Computed values

Compound & Symmetry & Theory & Remark & Result & measured \\
\hline
Ba₂MgSb₂O₈ & No. 12 & HSE & - & calculated smallest direct gap 3.99 eV & - \\
Li2Ti3Pd2AgIn3 & Imm2 & HSEsol & - & calculated smallest direct gap 0.57 eV; calculated SOC-corrected band gap 0.57 eV; density ρ 7.46 g cm⁻³; energy above the lowest-energy combination of other phases 85 meV/atom & - \\
Na₅Nd₄Si₄O₁₆F & No. 82 & HSE & 4f levels left out & calculated smallest direct gap 6.36 eV & - \\
YAg2Zn2(AsO4)3 & I41/acd & HSE & - & calculated smallest direct gap 2.96 eV & - \\
ordered Sn₀.₂₅Ge₀.₇₅O₂ & No. 65 & HSE & - & calculated smallest direct gap 3.36 eV; density ρ 6.47 g cm⁻³ & - \\
BaCaSbI & R3m & rev-vdW-DF2 & - & calculated smallest direct gap 1.24 eV & - \\
LiNbO₃ (LN) & No. 62 & HSE & - & calculated smallest direct gap 4.07 eV; density ρ 4.68 g cm⁻³ & LiNbO3 (R3c): smallest direct gap = 3.8 eV (single crystal, optical absorption); LiNbO3 (point group 3m, R3c): density = 4.7 g/cm³ (single crystal) \\
Zn3Ru8Te19 & Cmc21 & HSE & - & calculated smallest direct gap 0.72 eV & - \\
PtIr₂TeSe₅ & No. 62 & HSE & - & calculated smallest direct gap 1.05 eV & - \\
KInSe₂ & No. 61 & HSE & - & calculated smallest direct gap 2.47 eV & KInSe2 (C2/c): band gap = 2.71 eV (film, UV/visible spectroscopy) \\
LaAgO₂ & No. 166 & r2SCANh & - & calculated smallest direct gap 4.15 eV; calculated SOC-corrected band gap 3.99 eV; density ρ 5.97 g cm⁻³; energy above the lowest-energy combination of other phases -1 meV/atom & - \\
FeAs2 & Pnnm & HSE & - & calculated smallest direct gap 1.74 eV & - \\